Formula & Symmetry & Case & Theory & Average volume per atom [Å^3/atom] & lab value \\
\hline
HfSc₂BaO₆ & P4/mmm & - & MACE-MPA-0 (machine-learned potential) & 13.3 & - \\
Ga4P2AsSb & Pmm2 & - & PBEsol & 22.6 & - \\
Mo₃NbSi₃Ge & Pm & - & PBE & 15.7 & - \\
Ni₃Pt₂Fe₃ & Pmmm & +1% biaxial strain in the (010) plane & PBEsol & 12.1 & - \\
ordered Hf₀.₂₅Zr₀.₂₅Ti₀.₅O₂ & C222 & +0.8% uniaxial strain along [001] & MACE-MPA-0 (machine-learned potential) & 13.2 & - \\
ordered CdS₀.₇₅Se₀.₂₅ & Amm2 & +1.5% uniaxial strain along [010] & PBE & 27.1 & - \\
α-Si3N4 & P31c & - & GFN1-xTB (tight binding) & 11.4 & volume 10.49 Å³/atom (diffraction) \\
ordered Ta₀.₂₅Nb₀.₇₅C & Cmmm & +2% biaxial strain in the (001) plane & PBE & 11.6 & - \\
Mo4Se5Te3 & Cm & - & optB88-vdW & 23.9 & - \\
ZnGeN₂ & P6̄m2 & at 4 GPa & PBE+D3(BJ) & 12.3 & ZnGeN2 (Pna21) at ambient pressure: volume 11.40 Å³/atom (diffraction) \\
Al₃PAs₂ & Cmc2₁ & -1.5% uniaxial strain along [010] & PBEsol & 21.8 & - \\
Bi₂InAg & Immm & +2% biaxial strain in the (001) plane & PBE & 29.1 & - \\
AgAuY₂Sb₄ & P4̄m2 & - & revPBE & 25.3 & - \\
AgAl3 & C2/m & - & PBEsol & 16.3 & - \\
ordered In₀.₅Al₀.₅N & Pna2₁ & - & PBE & 13.0 & - \\
3R-AlCuO₂ & - & -0.8% biaxial strain in the (0001) plane & rigid-ion Morse (force field) & 9.7 & unstrained AlCuO2 (R-3m): volume 10.04 Å³/atom (diffraction) \\
Heusler SnFe₂Ti & - & -1% biaxial strain in the (001) plane & PBEsol & 13.1 & unstrained SnFe2Ti (Fm-3m): volume 14.01 Å³/atom (diffraction) \\
Ta2Se5 & I4/mmm & - & PET-MAD-S 1.6 (machine-learned potential) & 39.0 & - \\
InScYN₃ & P3m1 & - & PET-OMAD-S (machine-learned potential) & 12.6 & - \\
Al₁₂Nb₃Sc & P4mm & - & PBE & 16.3 & - \\
Mo₅Nb & Cmmm & - & PBEsol & 15.7 & - \\
AlLiCs₂I₆ & P4/mmm & - & PBEsol & 38.2 & - \\
NbLi₂PO₆ & R3 & - & PBE & 9.8 & - \\
ZrS₂ & P3̄m1 & - & PET-OMat-S+D3(BJ) (machine-learned potential) & 21.8 & - \\